* tantalum replacing one molybdenum atom 4.6 Å beneath the silicon-terminated (10-11) face of hexagonal MoSi2: RPBE on rescaled rev-vdW-DF2 geometries (remark: the same calculation in rev-vdW-DF2 missed its lab check on pure metals) formation energy of substitutional Ta on the Mo site (referenced to the elemental solids) 0.11 eV
* interstitial Ru in amorphous SiOCN containing 11% H, +3 charge state, Fermi level at the middle of the gap, averaged over supercells using the most stable site in each: HSE06 on r²SCAN geometries (remark: not checked against measurements; the glass is a bond-switching model) dissolution energy with respect to a free Ru atom 3.13 eV
* SiF3 adsorbed on the (110) facet of Mo5Si3 with Si as the terminating layer: RPBE//rev-vdW-DF2 (remark: the same calculation in rev-vdW-DF2 missed its lab check) ΔE_form with HF, SiH4 and H2 gases as the energy reference -3.69 eV
* hydroxyl-covered monoclinic HfO2(-111) with OH densities of 2.3 nm⁻² (terminal) and 2.3 nm⁻² (bridging), O atom (bonded to H and C; donating an H bond to O) of intact adsorbed tBuCOOH, adsorbed at a surface density of 0.76 × 10¹⁴ per cm²: HSE06 ΔSCF on r²SCAN+rVV10 geometries (remark: not checked against measurements; at best metastable, as a reacted form is lower) core-level O 1s binding-energy shift (relative to O bonded to H and C in gaseous tBuCOOH) -1.80 eV
* amorphous indium gallium zinc oxide with an atomic ratio of In:Ga:Zn = 3:2:1, H atom (of a hydroxyl; nearest O at 0.998 and 1.73 Å; its O has Ga at 2.15 Å (which has 6 O), In at 2.26 Å (5 O), In at 2.40 Å (5 O)) at interstitial H (charge -1; as a hydroxyl; nearest metals Ga at 2.4 Å, Zn at 2.6 Å, In at 2.7 Å, Ga at 2.8 Å and In at 2.9 Å): HSE06 on r²SCAN geometries (remark: such values missed their lab check, which had only other elements; a learned potential made the glass; it may ionize in a larger cell; metals trap two of the electrons, and in HSE06 such forms are almost never as stable as charge +1) ²H quadrupole coupling constant C_Q 0.200 MHz, asymmetry parameter of the nuclear quadrupole interaction 0.01
* Br16Ti7 [Pnnm]: rev-vdW-DF2 (remark: has imaginary modes; open d shells are described poorly without a U) volume 24.8 A^3/atom; vs measured: volume 25.48 Å³/atom (diffraction)
* amorphous In-Ga-Zn oxide (In:Ga:Zn = 2:3:1), Ga atom (neighbours O at 1.81, 1.86 and 1.88 Å; H at 1.60 Å; nearest metal Zn at 3.06 Å; 1.6 Å from the defect) at an O vacancy holding one H (charge +1; as H on metal; the missing O was bonded to 2 In, 1 Ga and 1 Zn; nearest metals Ga at 1.8 Å, In at 2.1 Å, Zn at 2.5 Å, In at 2.5 Å and In at 3.6 Å): HSE06 ΔSCF on r²SCAN geometries (remark: not checked against measurements; a learned potential made the glass; without the cell's charged background, about 0.2 eV higher per unit of positive charge) Ga 2p chemical shift in binding energy, referenced to the average of all Ga sites in the defect-free film 0.09 eV
* wurtzite AlN with 8.33% Ca and 8.33% Si on the cation sublattice, (0001) film, biaxial strain ε = +1%, one quasi-random cation arrangement in an Al40Ca4Si4N48 cell: PBEsol (remark: not checked against measurements) a-axis lattice constant 3.180 angstrom, c-axis lattice constant 5.004 angstrom
* bare TiN(100) surface, reaction [C4H9S]* + Ru(EtCp)2 → EtCp* + [C4H9S]Ru(EtCp) (Ru(EtCp)2 = bis(ethylcyclopentadienyl)ruthenium) at a full inhibitor layer of butanethiol (bound by BuSH → C4H9S* + ½ H2; 5.6 per nm²), slab cell with a surface area of 1.78 nm²: optB88-vdW//r²SCAN+rVV10 (remark: not checked against measurements; from a constrained structure, not a true saddle; its electronic state is in doubt; the reference layer relaxed to a lower form) activation barrier relative to the adsorbed state 7.81 eV
* gas-phase reaction Ti(C5Me5)(OMe)3 → Ti(C5Me5)(OMe)2 + OMe: a collision-limit estimate on r²SCAN-D4//PBE0-D3(BJ) (remark: not checked against measurements) log10 of an upper bound on the high-pressure rate constant in s⁻¹ at 200 °C -20.4, log10 of an upper bound on the high-pressure rate constant in s⁻¹ at 300 °C -13.5, log10 of an upper bound on the high-pressure rate constant in s⁻¹ at 400 °C -8.6
* amorphous indium gallium zinc oxide with an atomic ratio of In:Ga:Zn = 10:1:1, In atom (neighbours O at 2.05, 2.05, 2.11, 2.28 and 2.31 Å; nearest metal Zn at 3.06 Å; 2.58 Å from the defect) at an O vacancy (charge +2; the missing O was bonded to 2 In and 1 Zn; nearest metals In at 2.1 Å, Zn at 2.2 Å, In at 2.6 Å, In at 3.3 Å and In at 3.4 Å): HSE06 on r²SCAN geometries (remark: such values missed their lab check, which had only other elements; a learned potential made the glass) ¹¹⁵In quadrupole coupling C_Q (eQV_zz/h) 450 MHz, asymmetry parameter of the nuclear quadrupole interaction 0.80
* Co [P63/mmc], open step along [1-100] on the (0001) surface, unreconstructed, one layer high, from the vicinal (11-28) surface with terraces 4.9 Å wide, mean of two alternating steps: RPBE on rescaled PBEsol geometries (remark: the same calculation in r2SCAN+rVV10 missed its lab check) formation energy per step-edge period 738 meV, step energy per unit length 169.4 meV/Å
* gas-phase reaction PbF2 → PbF + F: ωB97M(2)//PBE0-D3(BJ) (remark: spin-orbit coupling is treated only roughly) reaction enthalpy for bond cleavage at 298 K 430.0 kJ/mol
* amorphous oxide of Ga and Zn in the atomic ratio 2:1, Ga atom (bonded to 5 O at 1.86 to 2.01 Å), non-defective cell, melt-quench realization 1: LAK on r²SCAN geometries (remark: such values missed their lab check; a learned potential made the glass; the sign means little, as η is near 1) ⁷¹Ga NMR quadrupolar coupling parameter C_Q -14.2 MHz
* electron-impact ion-pair formation from gas-phase SeCl3 giving SeCl2⁺ and Cl⁻: CCSD(T)//ωB97X-D3(BJ) (remark: not checked against measurements) thermochemical onset at 0 K 6.72 eV
* Cd substituting for Sn in free-standing monolayer 1T-SnSe2: HSE06 (remark: such sites, shapes and spins missed their lab check) overall spin moment when the charge is 0 0.0 μB, nearest-neighbour Cd–Se distance in charge state 0 2.71 angstrom, Cd Bader charge, charge state 0 0.86 e, overall spin moment when the charge is -1 1 μB, nearest-neighbour Cd–Se distance in charge state -1 2.75 angstrom, Cd Bader charge, charge state -1 0.83 e
* wurtzite-structure ZnO with 41.7% of its cation sites occupied by Cd, relaxed lattice parameters and positions (zero stress), one Zn28Cd20O48 SQS, no configurational averaging: HSE06 (remark: the same calculation in r2SCAN+rVV10 missed its lab check) ε∞,⊥ 4.13, ε∞ parallel to c 4.20
* gaseous GaH, name: gallium monohydride: r²SCAN-D4//ωB97X-D3(BJ) (remark: not checked against measurements) adiabatic IE 8.34 eV, EA_v 0.29 eV
* rutile germanium oxide [P4_2/mnm], N–vacancy complex (N_O–Vac_O), q = -1: r²SCAN (remark: such values missed their lab check) initial-state shift in Ge 2p core-electron binding energy (ΔCEBE) from its perfect-crystal value, for a single atom 1.5 Å from the defect center -0.50 eV, initial-state shift in O 1s core-electron binding energy (ΔCEBE) from its perfect-crystal value, for a single atom 2.2 Å from the defect center -0.46 eV, initial-state shift in Ge 2p core-electron binding energy (ΔCEBE) from its perfect-crystal value, for a single atom 2.2 Å from the defect center -0.47 eV, initial-state shift in Ge 2p core-electron binding energy (ΔCEBE) from its perfect-crystal value, for a single atom 2.4 Å from the defect center -0.69 eV, initial-state shift in O 1s core-electron binding energy (ΔCEBE) from its perfect-crystal value, for a single atom 2.4 Å from the defect center -0.19 eV, initial-state shift in O 1s core-electron binding energy (ΔCEBE) from its perfect-crystal value, for a single atom 2.5 Å from the defect center -0.47 eV
* O*-assisted transformation of Mo(acac)3* into Mo(CH3C(O)CC(CH3)O)(acac)2* and OH* on Mo(110), acac: acetylacetonate: rev-vdW-DF2 (remark: this method missed its lab check; the barrier may be too low, as DFT didn't follow the whole path) activation energy Ea (reference: reactants adsorbed separately) 1.73 eV
* tetragonal SrTiO3 [I4/mcm], vacancy of Sr, charge -1, spin 1/2, about C1 symmetry, nucleus: Sr with 12 O at 2.55 to 3.03 Å, 3.03 Å from the atom with the most spin: HSE06 (remark: this charge is never the stable one; some of the distortion may be the host's own; the isotropic part lacks core polarization) isotropic ⁸⁷Sr hyperfine coupling constant 3.24 MHz, axial hyperfine constant b(⁸⁷Sr) (with A∥ = a + 2b) -0.05 MHz
* Aurivillius-phase strontium bismuth tantalum oxide [Cmc2_1], Ga-on-Bi substitution (Ga_Bi): r²SCAN with HSE06 band edges (remark: a charge may not be stable; a lower state may be missing; the host's gap is unsure) E(0/2−) - E_VBM 3.58 eV, E_CBM - E(0/2−) 0.19 eV
* substitutional F on the O site in amorphous In-Zn-O (In:Zn = 5:1), at an O site with original In–O bond lengths of 2.08, 2.17, 2.28 and 2.29 Å: r²SCAN (remark: a learned potential made the glass; not checked against measurements; one site in one model; in a larger cell the conduction band may take its electrons) E_CBM - E(+/−) -0.75 eV
* clean GaN(11-20), reaction GaCH3(g) → GaCH3* (adsorption of a growth species), 1.14 nm² cell: rev-vdW-DF2//r²SCAN+rVV10 (remark: not checked against measurements) energy change on adsorption ΔE -2.04 eV
* doubly H-occupied O vacancy in amorphous indium gallium zinc oxide (In:Ga:Zn = 1:3:2): DD-PBE0 (remark: a learned potential made the glass; not checked against measurements) standard deviation over sites of the reaction energy per H for filling the vacancy from H2 gas, charge state 0 empty and 0 filled, Fermi level at the CBM 0.08 eV, standard deviation over sites of the reaction energy per H for filling the vacancy from H2 gas, charge state +2 empty and 0 filled, Fermi level at the CBM 0.31 eV
* Si-H bond cleavage in Si(SiH3)(OH)2-H (Si cluster model) by aqueous F⁻, 3 additional explicit H₂O, etchant at 1 mol L⁻¹, alternative pathway (associative) rather than the lowest found: ωB97M-V/C-PCM//B3LYP-D4 (remark: this method missed its lab check) free energy of activation ΔG_act (25 °C, max. rise from reactants or any prior minimum) 61.2 kJ/mol
* reaction Ru(dmbd)* → Ru(CH3C(CH)C(CH2)CH3)* + H* on Ru(0001), dmbd: 2,3-dimethylbutadiene: optB88-vdW//rev-vdW-DF2 (remark: this method puts whole depositions too far uphill) ΔrE for separately adsorbed species -0.03 eV
* Si–Ge scission in SiGe by F⁻(aq) with NH4⁺(aq) (cluster model: SiH2(GeH3)-GeH3), direct mechanism with no adduct intermediate, 3 additional explicit waters, preformed etchant complex at 1 mol/L: LC-ωPBE-D3(BJ)/SMD//B3LYP-D4 (remark: this method missed its lab check; no saddle was found, so a constrained structure stands in for it) Gibbs energy at 25 °C of transition state 1 (Si–F formation with Si–Ge scission) with respect to the infinitely separated reactants 116.8 kJ/mol, Gibbs free energy of TS2 (Si–O bond formation) relative to the separated reactants at 25 °C 98.9 kJ/mol
* amorphous SiO2 with 4.1 OH/nm², reaction O-H* + Mo(cht)(CO)3 → O-Mo(CO)3(cht·H)* (Mo(cht)(CO)3 = tricarbonyl(cycloheptatriene)molybdenum), slab cell with a surface area of 1.45 nm²: rev-vdW-DF2//r²SCAN+rVV10 (remark: not checked against measurements; one patch of a glass that a learned potential made; the slab has a lower form) reaction energy with the products still adsorbed, referenced to the separated reactants -1.01 eV
* 4H-SiC [P63mc], interstitial C, 4H polytype, charge 0, spin 1, about Cs symmetry, nucleus: Si with 4 C at 1.85 to 1.89 Å, 5.33 Å from the atom with the most spin, mean of 4 alike: HSE06 (remark: the isotropic part lacks core polarization) isotropic ²⁹Si hyperfine parameter A_iso -14.2 MHz, axial spin-dipolar term b of the ²⁹Si A-tensor (A∥ = a_iso + 2b) -0.90 MHz
* free pair of neutral nitrogen and yttrium atoms, lowest electronic state found, interaction energy divided by the bare nuclear Coulomb repulsion: scalar-relativistic r²SCAN (remark: not checked against measurements) interatomic screening function at 0.45 Å separation 0.0907, interatomic screening function at 0.5 Å separation 0.0750, interatomic screening function at 0.6 Å separation 0.0524, interatomic screening function at 0.7 Å separation 0.0361, interatomic screening function at 0.8 Å separation 0.0241, interatomic screening function at 0.9 Å separation 0.0155
* gaseous ScCl3(SMe2): PBE0-D3(BJ) permanent electric dipole moment 5.45 D, E(HOMO) -8.61 eV, theoretical ε_LUMO − ε_HOMO 6.80 eV, zero-point vibrational correction 213.5 kJ/mol, S°_298 462 J/(mol K), harmonic frequency of the mode with the highest IR intensity 458 1/cm